Simulation summary

* A15 InNb3, +1% equibiaxial strain in (110), other strain components zero: hybrid DFT (HSE06) calculated band gap 0.00 eV [expt.: unstrained InNb3 (Pm-3n): band gap 0 eV (a metal, no gap)]
* NaIH6 [R-3m]: DFT (PBEsol) average ε_∞ 5.290, polarization-averaged long-wavelength refractive index 2.300
* Hg2PdY3 [P-3m1]: PET-OMAD-S (machine-learned potential) formation enthalpy -0.68 eV per atom
* MoV2TaSe6 [R3], P = 5 GPa: TASK (remark: doubtful) net spin moment 0.30 μ_B/atom
* Al2PtRu [P4/mmm]: hybrid DFT (HSE06) electronic density of states near the Fermi level (within about 0.2 eV) 0.117 states/eV per atom
* Ba4SbTe2Cl [I4/mmm]: r2SCAN+D3(BJ) softest optical mode frequency at q = 0 (negative if unstable) 40.01 cm-1
* trirutile magnesium tantalate, +1.6% strain along [110], no Poisson relaxation: DFT (r2SCAN) (remark: without LO-TO splitting) maximum zone-center phonon frequency (no LO-TO splitting) 878 cm-1
* Ga2In3As5 [R3m], under biaxial strain of +3% in the (0001) plane: B1WC (remark: doubtful) calculated min. direct gap 0.535 eV
* BiZrLa [P4/nmm]: WC electronic density of states near the Fermi level (within about 0.2 eV) 1.012 states/eV per atom
* AuRuO3 [Pmmm]: BEEF-vdW V/N 12.5 Å^3/atom
* LiIrSe2 [P-3m1]: DD-RSH-CAM calculated min. direct gap 1.749 eV
* WPbBaO6 [P312]: hybrid DFT (HSE06) (remark: without LO-TO splitting) maximum zone-center phonon frequency (no LO-TO splitting) 788 cm-1